HSE06 hybrid DFT run on tetragonal ordered Si0.125Ge0.875 (I-42m) finished: calculated direct gap Eg,dir = 1.161 eV
DFT (PBEsol) run on trigonal CaO6Ru2 (P-31m) finished: ΔHf = -1.5 eV per atom
DFT (PBEsol) run on hexagonal MoNb2P5Ta2 (P-6m2) finished: near-Fermi-level density of states (DOS, window half-width ≈ 0.2 eV) = 0.272 states/eV per atom, GH = 133.9 GPa, Hill Young's modulus EH = 332.1 GPa, elastic stiffness c11 = 313.6 GPa, elastic stiffness c12 = 116.7 GPa, elastic stiffness c13 = 164.7 GPa
HSE06 hybrid DFT run on orthorhombic Ag5Pt (Pmmm) finished: calculated Eg = 0.0 eV
r2SCAN meta-GGA run on rhombohedral AlMg3O6Sc (R3m) finished: harmonic mean of the directional hole effective masses = 1.321 m_e
HSE06 hybrid DFT run on ScTi2TaO8 (I-4m2) finished: calculated direct gap Eg,dir = 4.324 eV
PET-OMat-S (machine-learned potential) run on NbNi5 (F-43m), at 2 GPa finished: atomic volume = 12 Å^3/atom
r2SCAN meta-GGA run on hexagonal Al5Mn (P-62m), +0.5% biaxial strain parallel to (0001) finished: energy relative to the unstrained structure = 0.658 meV atom⁻¹, half-trace of the in-plane stress tensor (compression negative) = 1.472 GPa
r2SCAN meta-GGA run on tetragonal BrHfI5K2 (I4mm) (remark: doubtful) finished: harmonic mean of the directional hole effective masses = 0.773 m_e
GFN1-xTB (tight binding) run on tetragonal Pt8Ti (I4/mmm) finished: atomic volume = 17 Å^3/atom [experiment: volume 14.96 Å³/atom (diffraction)]
DFT (PBEsol) run on tetragonal AlBGaInSb4 (I-4) finished: isotropic aggregate VS = 2.459 km s⁻¹, ΘD (elastic) = 271.6 K
r2SCAN+rVV10 run on trigonal MgS3TeZn3 (P3m1) finished: harmonic mean of the directional hole effective masses = 0.328 m_e
HSE06 hybrid DFT run on hexagonal HfZnZr (P6_3/mmc) finished: calculated Eg = 0.0 eV
r2SCAN meta-GGA run on monoclinic GeHfO4 (P2_1/c) finished: average nearest-neighbor distance at the 6-coordinate Hf site = 2.076 Å
r2SCAN meta-GGA run on rhombohedral CaF6Ge (R-3) (remark: without LO-TO splitting) finished: highest optical phonon frequency at Γ = 649 cm^-1
DFT (PBEsol) run on rhombohedral CdMgSe3Zn (R3m) finished: elastic stiffness c13 = 37.47 GPa, elastic stiffness c33 = 92.65 GPa, elastic stiffness c44 = 14.17 GPa, VRH Poisson's ratio = 0.354, longitudinal wave speed cL in a polycrystal = 3.997 km s⁻¹, isotropic aggregate VS = 1.900 km s⁻¹